r²SCAN gives Au2 Hf1 In3 Ir1 Zr2 (Amm2, #38) a computed band gap of 0.00 eV.

r²SCAN gives hexagonal Sm₂O₃ (P3̄m1, #164) (remark: 4f levels left out) a gap slope with pressure of 12.5 meV/GPa, a computed gap slope with log volume of -1.73 eV, a computed least direct gap slope with log volume of -0.15 eV and a hydrostatic bulk modulus of 138 GPa. Experiment gives Sm2O3 (C2/m) a bulk modulus of 153 GPa (powder, pressure-volume equation of state).

r²SCAN gives Mg2 Ni1 Pd1 Rh2 Zn2 (P4̄m2, #115) a nearest neighbours (Ni–Zn) of 2.58 Å, a nearest neighbours (Rh–Zn) of 2.58 Å, a nearest neighbours (Mg–Ni) of 2.60 Å, a nearest neighbours (Mg–Rh) of 2.60 Å and a nearest neighbours (Mg–Pd) of 2.63 Å.

r²SCAN gives N1 Sc4 (C2/c, #15) a resistivity times mean free path along worst axis of 49.8 ×10⁻¹⁶ Ω m².